First-principles data

Ag2FCl (space group P4/mmm)
functional: PBEsol
volume: 17 Å3/atom

A15 Mo₃Ga, +1% biaxial strain in the (001) plane
functional: PET-MAD-S 1.6 (machine-learned potential)
volume: 15 Å3/atom
measured: unstrained Mo3Ga (Pm-3n): volume = 15.06 Å³/atom (40 K, diffraction)

InAl2 (space group P-3m1)
functional: PBEsol
volume: 20 Å3/atom

TaReS₃Te (space group P3m1, #156)
functional: optB88-vdW
volume: 21 Å3/atom